Calculated properties

## wurtzite InSb, Te_In defect, doped with 5.56% tellurium
HSE06 results
largest local magnetic moment (spin contribution): 0.162 μB

## hexagonal CdTe(10-10), t_film = 4.0 Å
PBEsol results
calculated lowest direct band-gap energy E_dir: 1.778 eV
observed: CdTe (P63mc): band gap 1.47 eV (film, UV-Vis absorption)

## tetragonal RhCo2Ni3Al6 (P4mm, tetragonal), Pd_Rh defect, 1 of 4 replaced
BEEF-vdW results
density of states N(E) averaged over approximately EF ± 0.4 eV: 0.463 states/eV per atom
near-EF spin polarization: 0.53 %
largest local magnetic moment (spin contribution): 0.041 μB

## trigonal Ca2NiC2(010) (P-3m1, trigonal), t_film = 4.4 Å
PBEsol results
density of states N(E) averaged over approximately EF ± 0.2 eV: 0.659 states/eV per atom

## hexagonal CaCuAs(10-10) (P-62m, hexagonal), t_film = 5.8 Å
r²SCAN results
surface energy γ: 1.10 J/m2

## orthorhombic V3O7 (Pmmn, orthorhombic), neutral Vac_V defect (8-fold site), 40 atoms per supercell
LDA results
net spin magnetisation per cell: 1 μB
largest local magnetic moment (spin contribution): 0.654 μB

## hexagonal BaSrAu4(11-20) (P6/mmm, hexagonal), t_film = 7.1 Å
TASK results
density of states N(E) averaged over approximately EF ± 0.2 eV: 0.271 states/eV per atom

## Ca5Pb3 (P63/mcm), (10-11) surface, 13.0 Å film
HSE12s results
WF: 2.78 eV

## cubic HfIrCoAl (F-43m, cubic), neutral V_Ir defect, 32-atom supercell, referenced to the pure elements
r²SCAN results
remark: doubtful
formation energy E_f: 3.08 eV

## orthorhombic InGa3AlP5(100) (Imm2, orthorhombic), t_film = 7.8 Å
MS0 results
ionization potential (IP): 5.55 eV

## tetragonal PdAl5 (I4/mcm, tetragonal), neutral N_i defect, Al-rich case, periodic cell with 48 atoms
LDA results
remark: doubtful: it includes the strain energy of another functional's geometry
formation energy E_f: -2.41 eV

## orthorhombic TiMo(010) (Pmmn, orthorhombic), t_film = 7.9 Å
r²SCAN+rVV10 results
density of states N(E) averaged over approximately EF ± 0.2 eV: 1.043 states/eV per atom

## tetragonal CaCu2Al2(100) (I4/mmm, tetragonal), t_film = 4.1 Å
HSE06 results
calculated band gap: 0.00 eV

## SrPdAuAs2 (P4/nmm), (100) surface, 6.7 Å film
vdW-DF3-opt1 results
remark: doubtful: it includes the strain energy of another functional's geometry
surface energy γ: 0.92 J/m2

## rhombohedral NaLiWO4 (R3, rhombohedral)
r²SCAN results
static dielectric constant: 4.7

## trigonal AuIn2SnBi(11-20) (P3m1, trigonal), t_film = 6.8 Å
r²SCAN results
average distance from each atom to its closest neighbor: 2.845 Å
vertical distance between the film's topmost and bottommost nuclei: 5.112 Å
shortest interatomic distance d_min: 2.746 Å